DFT results

SnSSe (P$\bar{3}$m1), +0.5% (0001) biaxial strain
functional: DFT (LDA)
remark: doubtful
hole mass (harmonic mean over directions): 0.538 m_e

Ga$_{2}$AlSb$_{3}$ (P3m1)
functional: PBE+D3(BJ)
energy of formation: -0.11 eV/atom

SbVTe4 (Pmn21), -3% biaxial strain in the (001) plane
functional: vdW-DF-C09
computed band gap: 0.00 eV

Li$_{4}$Au$_{2}$GaPb (R3m)
functional: DFT-PBE
volume: 17.1 Å³/atom

MgCaO$_{2}$ (R$\bar{3}$m)
functional: DFT-PBEsol
volume: 11.4 Å³/atom

Co$_{2}$PtNiSi$_{4}$ (Pm), uniaxial strain ε = -1.2% along [010]
functional: DFT-r2SCAN
density of states within about 0.2 eV of the Fermi level: 0.242 states/eV per atom
energy relative to the unstrained cell: 0.910 meV/atom
uniaxial stress, positive in tension: -1.359 GPa

A-Nd$_{2}$O$_{3}$
functional: DFT-PBEsol
largest spin moment on one atom: 2.825 μB
measured: ordered moment = 1.87 μB (for Nd, give or take 0.1, at 0.28 K, by neutron diffraction, on a polycrystal)

ScNiO$_{3}$ (P4mm)
functional: MACE-MPA-0 (machine-learned potential)
remark: doubtful: it relaxed to a cell whose proportions differ from the given one's by over 8%; without LO-TO splitting
top optical phonon: 607 cm-1

TiAlO3 (R3c)
functional: DFT-PBEsol
density: 4.304 g/cm³
mean distance to the nearest neighbour: 1.899 Å
lattice constant a: 4.962 Å
lattice constant c: 13.34 Å
mean distance from the Al site to its 6 nearest neighbours: 1.933 Å

CaHfAs2 (R-3m), -1% biaxial strain in the (0001) plane
functional: MACE-MPA-0 (machine-learned potential)
volume: 22.6 Å³/atom

W$_{6}$AlSiC$_{4}$ (P$\bar{6}$m2), uniaxial strain ε = +1% along [1$\bar{1}$00]
functional: DFT-PBE
density of states within about 0.4 eV of the Fermi level: 0.595 states/eV per atom

Sc$_{2}$BiFeO$_{6}$ (R3)
functional: DFT-PBEsol
largest spin moment on one atom: 3.932 μB

cubic CdS (F$\bar{4}$3m)
functional: GW (G0W0 from PBE)
computed smallest direct gap: 1.939 eV
measured: band gap = 2.4 eV (zincblende, 300 K, direct)

Hf$_{3}$TiAl$_{2}$C$_{2}$ (P$\bar{3}$m1), (0001) plane strained biaxially by +1.5%, remaining dimensions unchanged
functional: DFT-r2SCAN
computed band gap: 0.00 eV

CrTiTaN$_{3}$ (P$\bar{3}$m1)
functional: PET-OMat-S (machine-learned potential)
energy of formation: -1.06 eV/atom

Mg$_{2}$Zn$_{3}$O$_{5}$ (R3m)
functional: DFT (LDA)
mean electron mass: 0.24 m_e